Simulation summary

BEEF-vdW gives Pt8Pd(1 1 0) surface (space group I4/mmm) (11.7 Å film) a work function of 5.89 eV. r²SCAN+SOC gives LaY4Au5 (space group P4/mmm) (remark: doubtful: it includes the strain energy of another functional's geometry) an E_form of -0.94 eV/atom. r²SCAN gives Ba4Zn3Al (space group Pmm2) a calculated band gap of 0.00 eV. HSE06+D3(BJ) predicts that a sheet of InGa2TeSe2 (space group Cm) (2 layers) (remark: doubtful) has an ionization potential (IP) of 5.53 eV. r²SCAN gives a Se_P center (site 4 of 7) in Al6BP7 (space group R3m) (1 in 21) (remark: doubtful) a total spin magnetic moment of the cell of 0.441 μ_B and a maximum spin magnetic moment on a single atom of 0.011 μ_B. GGA-PBEsol gives a neutral Va_O center (next to 1 Cu and 2 Si) in CuGaSi2O6 (space group R3) (40-atom cell, from the pure elements) a ΔE_f of 4.22 eV. HSE06+D3(BJ) gives a freestanding sheet of ordered MoSe1.8Te0.2 (space group Cm) (1 layer) a calculated direct band gap of 1.927 eV. In experiments on MoSe1.8Te0.2 (alloy, P63/mmc), the optical gap is 1.49 eV (1 layer, photoluminescence peak). LDA predicts that Cr2InCl6 (space group P-31m) has a net magnetic moment μ of 0.78 μB per atom. r²SCAN gives Ni3Sn-type La3Al(0001) surface (10.7 Å film) a mean distance to the closest neighbouring atom of 3.241 Å, a height difference between the highest and lowest nuclei in the film of 8.168 Å and a shortest interatomic distance of 3.233 Å. r²SCAN gives a Li_Ag center in CaAu10Ag2 (space group P-1) (1 in 4) (remark: doubtful) a mean density of states in a window of roughly ±0.4 eV centred on E_F of 0.244 states/eV per atom. GGA-PBEsol predicts that Mn substituting for Pt (site 1 of 2) in Ti2CrCoPt2Al2 (space group P-4m2) (1 in 8) (remark: doubtful) has a substitutional energy of 1.13 eV. MACE-MPA-0 (machine-learned potential) predicts that AlGaNb2O8 (space group P-1) has an E_form of -2.66 eV/atom. HSE12 predicts that D03 Ta3W(1 1 0) surface (space group Fm-3m) (9.2 Å film) (remark: doubtful: it includes the strain energy of another functional's geometry) has a surface energy per unit area of 2.91 J m-2. GGA-PBEsol gives RuPt5 (space group Amm2) a mean density of states in a window of roughly ±0.4 eV centred on E_F of 1.577 states/eV per atom. GGA-PBEsol gives a neutral Va_Pd center in CaPd2Ga3 (space group P6/mmm) (36-atom cell) a mean density of states in a window of roughly ±0.4 eV centred on E_F of 0.439 states/eV per atom. r²SCAN+D3(BJ)-ATM gives a neutral Mo_Ti center (site 1 of 2) in Ti4NbMo3C4 (space group R3m) (24-atom cell, from the pure elements) a ΔE_f of 1.16 eV.